First-principles data

According to hybrid DFT (HSE06), a neutral O interstitial in MgCd2Hg3S6 in Cm (36-atom cell) has a calculated largest energy gap near the Fermi level of 1.228 eV and a calculated HOMO-LUMO energy gap ΔE$_{HL}$ of 1.228 eV. According to DFT-LDA, the (10$\bar{1}$0) surface of hexagonal indium bismuthide (InBi) in P6$_3$/mmc (t$_{film}$ = 7.2 Å) has a mean density of states in a window of roughly ±0.2 eV centred on E$_F$ of 0.524 states/eV per atom. At the DFT-LDA level, a sheet of MoSSe in P-3m1 (1 layer) (remark: doubtful) shows an electron affinity χ of 3.71 eV. At the DFT (PBEsol) level, rhombohedral Au$_2$In$_3$Sn in R3m shows a volume per atom of 23.7 A^3/atom. According to PET-OMat-S (machine-learned potential), a vanadium atom occupying a hafnium lattice site in trigonal hafnium ditelluride (HfTe$_2$) in P$\bar{3}$m1 (substitution level 1/9) (remark: doubtful: it includes the strain energy of another functional's geometry) has a substitutional energy of 1.72 eV. At the DFT (r2SCAN) level, a neutral phosphorus-on-titanium antisite defect (PTi) in cubic TiAgZn$_3$P$_4$ in P$\bar{4}$3m (supercell of 36 atoms) (remark: doubtful) shows a mean density of states in a window of roughly ±0.4 eV centred on E$_F$ of 0.299 states/eV per atom. At the rSCAN level, the (100) surface of BaCu2S2 in I4/mmm (7.7 Å film) shows an ionization potential (IP) of 3.85 eV. According to DFT (PBEsol), the (100) surface of tetragonal potassium tetrafluoroaluminate (KAlF$_4$) in I$\bar{4}$m2 (t$_{film}$ = 14.6 Å) has a γ$_{surf}$ of 0.18 J m-2. At the hybrid DFT (HSE06) level, a freestanding sheet of trigonal HfSSe in P3m1 (1-layer slab) shows an ionization potential (IP) of 6.22 eV. According to rev-vdW-DF2, a chlorine atom occupying a nitrogen lattice site (ClN) (next to 5 Hf and 1 Zr) in tetragonal ordered Hf$_{0.8}$Zr$_{0.2}$N in I4/m (20% Cl-doped) has a mean density of states in a window of roughly ±0.4 eV centred on E$_F$ of 0.324 states/eV per atom. At the optB88-vdW level, a sulfur atom occupying a fluorine lattice site (SF) in cubic calcium fluoride (CaF$_2$) in Fm$\bar{3}$m (substitution level 1/16) shows a substitutional energy of 7.49 eV. According to rev-vdW-DF2, B2 YRh(110) (t$_{film}$ = 19.1 Å) has a WF of 3.84 eV. At the DFT (PBE) level, Pd3Pt3Ga2 in Fmmm (remark: doubtful) shows a mean density of states in a window of roughly ±0.4 eV centred on E$_F$ of 0.725 states/eV per atom. At the DFT (PBEsol) level, a hafnium atom occupying a niobium lattice site (HfNb) (site 2 of 3) in monoclinic ordered NbAs$_{0.25}$P$_{0.75}$ in C2 (12.5% Hf-doped) (remark: doubtful) shows a mean density of states in a window of roughly ±0.4 eV centred on E$_F$ of 0.369 states/eV per atom. At the DFT (r2SCAN) level, orthorhombic In$_2$GaSb$_3$(010) in Imm2 (t$_{film}$ = 20.3 Å) shows an ionization potential (IP) of 4.62 eV. According to DFT (PBE), a neutral vacancy on the indium sublattice (VIn) (next to 3 As and 1 Sb) in rhombohedral ordered InAs$_{0.5}$Sb$_{0.5}$ in R3m (32-atom cell, chemical potentials of the pure elements) (remark: doubtful: it includes the strain energy of another functional's geometry) has a formation energy E$_f$ of 2.09 eV. According to MACE-MPA-0 (machine-learned potential), Bi substituting for Sn in ZnSnO3 in C2/m (1 in 6) has a substitutional energy of 2.13 eV. At the hybrid DFT (HSE06) level, a copper atom occupying a cadmium lattice site (CuCd) in rhombohedral ZnCdGeSiO$_6$ in R3 (substitution level 1/4) (remark: doubtful) shows a calculated largest energy gap near the Fermi level of 2.961 eV. According to DFT (r2SCAN), the (100) surface of tetragonal chromium niobate (CrNbO$_4$) in I$\bar{4}$m2 (t$_{film}$ = 3.9 Å) has an ionization potential (IP) of 5.87 eV. According to DFT (PBE), Hg substituting for Al in zinc-blende AlP in F-43m (1 in 16) (remark: doubtful) has a substitutional energy of 2.57 eV. At the HSE06@PBE level, substitutional carbon (CSi) (site 4 of 4) in triclinic silicon (Si) in P$\bar{1}$ (substitution level 1/32) shows a calculated largest energy gap near the Fermi level of 0.847 eV and a calculated HOMO-LUMO energy gap ΔE$_{HL}$ of 0.847 eV. As measured, undoped Si (phase not stated) has a band gap of 1.17 eV (near 0 K). According to DFT (PBEsol), tetragonal cesium tin(IV) chloride (Cs$_2$SnCl$_6$) in I4/mmm has a m$_e$* of 0.54 m0. At the DFT (PBEsol) level, cubic RbKPtCl$_6$ in F$\bar{4}$3m shows a bulk modulus of 15 GPa. According to DFT (PBE), nickel aluminate spinel has a largest on-site spin moment of 1.570 Bohr magnetons. At the DFT (PBE) level, a neutral vacancy on the sulfur sublattice (VS) (site 4 of 6) in trigonal ordered NbS$_{1.5}$Se$_{0.5}$ in P3m1 (supercell of 36 atoms) (remark: doubtful) shows a mean density of states in a window of roughly ±0.4 eV centred on E$_F$ of 0.623 states/eV per atom. According to DFT (PBE), W2Mo in Cmmm has a cell length a of 4.497 Å, a unit-cell parameter b of 9.540 Å, a c-axis lattice parameter of 4.489 Å, a crystallographic density D$_x$ of 15.99 g/cm³, an average distance from each atom to its closest neighbor of 2.750 Å and a shortest interatomic contact of 2.750 Å. At the DFT (PBE) level, the (110) surface of zinc-blende GaP in F-43m (5.8 Å film) shows an ionization potential (IP) of 5.40 eV. Measurements on the (110) surface of GaP (F-43m) find an ionisation energy of 5.95 eV ((110) face). At the DFT (PBE) level, tetragonal ZrNbN$_2$ in P4/mmm shows a mean density of states in a window of roughly ±0.4 eV centred on E$_F$ of 0.437 states/eV per atom and a ZrN–NbN mixing energy (Fm$\bar{3}$m endmembers as reference) of 2.829 meV per atom. At the DFT (r2SCAN) level, the (010) surface of CaCd2C3N6 in C2/m (16.0 Å film) shows a calculated electronic band gap of 2.87 eV. According to DFT (r2SCAN), a neutral oxygen interstitial ($\mathrm{O_{i}}$) in tetragonal CoZnO$_2$ in P$\bar{4}$m2 (supercell of 32 atoms) has a mean density of states in a window of roughly ±0.4 eV centred on E$_F$ of 0.209 states/eV per atom, a total spin moment per cell of 0.000 Bohr magnetons and a largest on-site spin moment of 2.313 Bohr magnetons. At the DFT (PBEsol) level, monoclinic Hf$_2$W$_2$N$_5$ in C2/m shows a cell length a of 9.619 Å, a unit-cell parameter b of 4.256 Å, a c-axis lattice parameter of 6.811 Å, a crystallographic density D$_x$ of 13.10 g/cm³, an average distance from each atom to its closest neighbor of 2.096 Å and a conventional unit cell angle β of 133.7 degrees. At the DFT (PBEsol) level, a (001) slab of TaW$_2$ (~14 Å slab cut parallel to {110} of the cubic parent structure, with Mo occupying the outermost W sites) shows a calculated electronic band gap of 0.00 eV.